Simulation summary

Q: What does rVV10 give for Ti3Ru (P4/mmm)?
A: The atomic volume is 16 Å³/atom.

Q: What does PET-OMAD-S (machine-learned potential) give for α-CdP₂?
A: The atomic volume is 23 Å³/atom.
In the lab, CdP2 (Pna21) shows a volume of 23.07 Å³/atom (diffraction).

Q: What does EAM (force field) give for TaMo (Amm2)?
A: The atomic volume is 17 Å³/atom.

Q: What does PET-OMAD-S (machine-learned potential) give for BaPtTe (P6₃/mmc)?
A: The atomic volume is 28 Å³/atom.

Task: estimate the HSE06 hybrid DFT result for SrIr₂B₂ (Fddd).
Answer: atomic volume 15 Å³/atom
In experiments on it, the volume is 15.19 Å³/atom (diffraction).

Task: estimate the DFT-LDA result for CoAl (P4/mmm).
Answer: atomic volume 11 Å³/atom

Task: estimate the r2SCAN+D3(BJ)-ATM result for K3LuTa2O8 (P-3m1).
Answer: atomic volume 17 Å³/atom

Q: What does mBEEF give for MgCN₂ (R3̄m) (+1% biaxial strain in the (11-20) plane)?
A: The atomic volume is 11 Å³/atom.

Q: What does HSE06 hybrid DFT give for γ′-Ni₃Al (+1.6% biaxial strain in the (001) plane)?
A: The atomic volume is 11 Å³/atom.

Q: What does r2SCAN meta-GGA give for HfTiO₄ (I4₁/amd)?
A: The atomic volume is 12 Å³/atom.

Task: estimate the PET-OMat-S+D3(BJ) (machine-learned potential) result for Hg₄SSeTe₂ (I4̄2m) (-2.4% uniaxial strain along [110]).
Answer: atomic volume 31 Å³/atom

Task: estimate the r2SCAN meta-GGA result for stannite-type Cu₂CdGeTe₄ (at 1 GPa).
Answer: atomic volume 28 Å³/atom

Q: What does r2SCAN meta-GGA give for Hf₄C₂SbP (P6̄m2)?
A: The atomic volume is 16 Å³/atom.

Task: estimate the BEEF-vdW result for TiRh₃ (Pm3̄m) (-1.5% uniaxial strain along [111]).
Answer: atomic volume 14 Å³/atom
Experimentally, unstrained TiRh3 (Pm-3m) has a volume of 13.96 Å³/atom (diffraction).

Q: What does HSE06 hybrid DFT give for NbNiGa (F-43m)?
A: The atomic volume is 15 Å³/atom.

Task: estimate the DFT (PBEsol) result for In₂AsSb (Pmm2).
Answer: atomic volume 31 Å³/atom

Q: What does MACE-MPA-0 (machine-learned potential) give for MnCo₃ (Pm3̄m)?
A: The atomic volume is 11 Å³/atom.

Q: What does DFT (PBEsol) give for Y2PS (C2/m)?
A: The atomic volume is 21 Å³/atom.

Q: What does r2SCAN meta-GGA give for FrKF₂ (R3̄m)?
A: The atomic volume is 24 Å³/atom.

Q: What does rVV10 give for Ca₃Tl₃SeS₂Cl₃ (Cm)?
A: The atomic volume is 29 Å³/atom.

Task: estimate the r2SCAN+D3(BJ)-ATM+SOC result for Ta₃W₆Nb₂Mo (Immm).
Answer: atomic volume 16 Å³/atom

Task: estimate the PET-OMat-S (machine-learned potential) result for Pb₅SeTe₄ (C2/m) (+3% biaxial strain in the (010) plane).
Answer: atomic volume 36 Å³/atom

Q: What does AM05 give for Ru₃Si (Fm3̄m)?
A: The atomic volume is 13 Å³/atom.

Task: estimate the revPBE0 result for SnGeHfO6 (P312).
Answer: atomic volume 11 Å³/atom